First-principles data

NaAsF6 in R-3, rhombohedral by PBE0@PBE → computed min. direct gap 8.547 eV
Sr2RuNbO6 in C2/m, +2% uniaxial strain along [010], other dimensions held by GGA-PBE → net spin moment 0.10 Bohr magnetons per atom
PbSnCl4, two-dimensional structure, +2% uniaxial strain along the shortest lattice vector by SevenNet-0 (machine-learned potential) → total energy per atom referenced to zero strain 0.784 meV per atom, σ2D (uniaxial, tensile positive) 0.234 N/m
orthorhombic MgGeN2 in Pna21 by PET-OMat-S (machine-learned potential) → heat of formation -0.63 eV atom⁻¹
BaSi in Cmcm, orthorhombic by optB88-vdW → D(E) averaged from about 0.2 eV below to about 0.2 eV above EF 0.319 states/eV per atom
InTe in Pnnm, orthorhombic by AM05 (remark: doubtful: it relaxed to a cell whose proportions differ from the given one's by over 8%) → volume per atom 30.4 Å^3/atom; vs expt.: InTe (Fm-3m): volume 29.22 Å³/atom (diffraction)
TiWSi4 in F222, orthorhombic by GGA-PBE → cell parameter a 4.687 Å, b-axis lattice constant 8.307 Å, cell parameter along the c axis 8.562 Å, ρ_calc 6.855 g/cm³, average nearest-neighbour interatomic distance 2.515 Å
Rb3Sr in Pm-3m, cubic by optB88-vdW → bulk elastic modulus 4 GPa
WZ InAs by PET-OMAD-S (machine-learned potential) → volume per atom 28.3 Å^3/atom; vs expt.: InAs (F-43m): volume 27.79 Å³/atom (diffraction)
Cs2LiGaCl6 in Fm-3m, cubic by GGA-PBE → heat of formation -1.67 eV atom⁻¹
NbSeTe in P-6m2, hexagonal by PBE+D3(BJ) → ρ_calc 7.160 g/cm³, average nearest-neighbour interatomic distance 2.694 Å, cell parameter a 3.495 Å, cell parameter along the c axis 13.13 Å, mean Nb-site bond distance (CN = 6) 2.694 Å
GeSi2N4 in P21/m, -1% uniaxial strain along [010] by GFN1-xTB (tight binding) → volume per atom 11.8 Å^3/atom
Mo2ReS5Se, sheet by r²SCAN (remark: doubtful) → work function φ 4.07 eV
Hf2ZrSnO8 in Cmmm, orthorhombic by HSE06@PBE → computed electronic band gap 4.52 eV
1T''-NbTe2, +1.6% biaxial strain in (001), no Poisson relaxation by optB88-vdW → D(E) averaged from about 0.2 eV below to about 0.2 eV above EF 0.488 states/eV per atom, total energy per atom referenced to zero strain 4.167 meV per atom, mean biaxial stress (tension positive) 1.359 GPa
Sr2ZnN2 in I4/mmm, tetragonal, (001) biaxial strain, ε = +2% by GGA-PBEsol → lowest zone-center optical phonon frequency (negative if imaginary) 109.9 cm-1
CuO in P4_2/mmc, tetragonal, (001) biaxial strain, ε = +1.5% by GGA-PBE (remark: without LO-TO splitting) → highest optical phonon frequency at Γ 525 cm-1; vs expt.: unstrained CuO (monoclinic tenorite, C2/c): highest zone-centre phonon 633.5 cm⁻¹ (powder, in situ Raman)
TeMoO6 in Amm2 by rev-vdW-DF2 → ρ_calc 5.455 g/cm³, average nearest-neighbour interatomic distance 1.851 Å, cell parameter a 3.830 Å, b-axis lattice constant 3.778 Å, cell parameter along the c axis 13.45 Å, mean Te-site bond distance (CN = 5) 1.937 Å
Sn in P6_3/mmc, hexagonal, (11-20) biaxial strain, ε = +0.8% by GFN1-xTB (tight binding) → volume per atom 34.7 Å^3/atom; vs expt.: unstrained Sn (I41/amd): volume 27.05 Å³/atom (diffraction)
KGdSn2O6 in P4/mmm, tetragonal by GGA-PBEsol → volume per atom 13.1 Å^3/atom
Cu2ScGaO4 in P-3m1 by PBE0 → computed electronic band gap 3.31 eV
TaVN2 in Pmm2 by GGA-PBE → heat of formation -1.12 eV atom⁻¹
Sb4S3Te3 in C2/m by LDA → volume per atom 27.9 Å^3/atom
EuBi3 in P4/mmm by r²SCAN (remark: doubtful) → D(E) averaged from about 0.4 eV below to about 0.4 eV above EF 0.859 states/eV per atom